Calculated properties

LDA run on hexagonal Zn3LaMg2 (space group No. 191) finished: atomic volume = 19.0 Å³ per atom
PBEsol run on monoclinic Sr4S3O (space group No. 12) finished: atomic volume = 24.0 Å³ per atom
WC run on cubic Sc4PSe3 (space group No. 221), +2% biaxial strain in the (111) plane finished: atomic volume = 19.6 Å³ per atom
HISS run on rhombohedral Al4Ag (space group No. 166) finished: atomic volume = 16.4 Å³ per atom
PBEsol run on hexagonal FeB (space group No. 187) finished: atomic volume = 8.0 Å³ per atom [lab value: FeB (Pnma): volume = 8.23 Å³/atom (300 K, diffraction)]
AM05 run on KH2N (space group P21/m) finished: atomic volume = 13.6 Å³ per atom [lab value: volume = 13.86 Å³/atom (diffraction)]
r2SCAN-L run on trigonal AlGa3N3As (space group No. 156) finished: atomic volume = 13.7 Å³ per atom
PET-OMAD-S (machine-learned potential) run on Hg5S3SeTe (space group Imm2) finished: atomic volume = 27.8 Å³ per atom
SevenNet-0 (machine-learned potential) run on tetragonal BiK2O3F (space group No. 107) finished: atomic volume = 17.9 Å³ per atom
optB86b-vdW run on ScZrZn (space group P4/nmm) finished: atomic volume = 20.1 Å³ per atom
OFR2 run on tetragonal HgTi2 (space group No. 139) finished: atomic volume = 17.8 Å³ per atom
r2SCAN run on In3GaAs3Sb (space group Pmm2) finished: atomic volume = 28.5 Å³ per atom
SevenNet-l3i5 (machine-learned potential) run on monoclinic Pt2PbSrBa2O6 (space group No. 8) finished: atomic volume = 17.2 Å³ per atom
PBEsol run on tetragonal Ga2MgGe (space group No. 123) finished: atomic volume = 18.0 Å³ per atom
LDA run on rhombohedral Hg4MgS5 (space group No. 160) finished: atomic volume = 24.6 Å³ per atom
r2SCAN run on rhombohedral AlB3As4 (space group No. 160), at 10 GPa finished: atomic volume = 14.7 Å³ per atom
rSCAN run on tetragonal Rh2AgSi (space group No. 123) finished: atomic volume = 14.2 Å³ per atom
PBEsol run on wurtzite H4NF, at 6 GPa finished: atomic volume = 8.1 Å³ per atom [lab value: H4NF (P63mc) at ambient pressure: volume = 10.17 Å³/atom (diffraction)]
MACE-MPA-0 (machine-learned potential) run on trigonal In2AuPd (space group No. 164) finished: atomic volume = 22.1 Å³ per atom
r2SCAN+D3(BJ) run on orthorhombic AsF3 (space group No. 33), at 4.5 GPa finished: atomic volume = 12.9 Å³ per atom
PET-MAD-S 1.6 (machine-learned potential) run on orthorhombic SiO2 (space group No. 20), +1.5% uniaxial strain along [001] finished: atomic volume = 15.1 Å³ per atom [lab value: unstrained SiO2 (C2221): volume = 15.08 Å³/atom (diffraction)]
LAK run on VMo3 (space group Fm-3m) finished: atomic volume = 15.7 Å³ per atom
PBEsol run on rhombohedral Ga3B2P5 (space group No. 160) finished: atomic volume = 16.5 Å³ per atom
r2SCAN+rVV10 run on triclinic C5H3ClN2O2 (space group No. 1), at 2 GPa finished: atomic volume = 10.0 Å³ per atom [lab value: C5H3ClN2O2 (P1) at ambient pressure: volume = 11.50 Å³/atom (100 K, diffraction)]